DFT results

Experiment gives BaTe (Fm-3m) a volume of 42.62 Å³/atom (diffraction).
Q: What does PET-OMat-S+D3(BJ) (machine-learned potential) give for NaCl-type BaTe?
A: The volume per atom is 42.8 Å^3/atom.